Computed values

compound; space group; theory; V/N [A^3/atom]; expt.
N3NaSn2; #36; r2SCAN+rVV10; 15.5; -
AlO3Ti; #155; DFT (r2SCAN); 9.5; -
O7P2Rb2Sr; #15; DFT (r2SCAN); 16.2; volume 16.19 Å³/atom (diffraction)
O3Sn2; #160; DFT (r2SCAN); 13.9; -
InPd5Sb; #123; DFT (PBE); 17.8; -
Rb3TbF6; R3; DFT (r2SCAN); 21.5; -
LiCuHfSe3; Cmc21; DFT (r2SCAN); 21.4; -
Sc2RhO2; I4/mmm; r2SCAN+rVV10; 14.1; -
GeO4Rb2Zn; #36; DFT (r2SCAN); 17.5; -
MAX phase BSeZr2; -; DFT (r2SCAN); 17.6; -
BaF6Pb2; #71; hybrid DFT (HSE06); 18.3; -
ScSe2Y; #160; DFT (r2SCAN); 22.3; -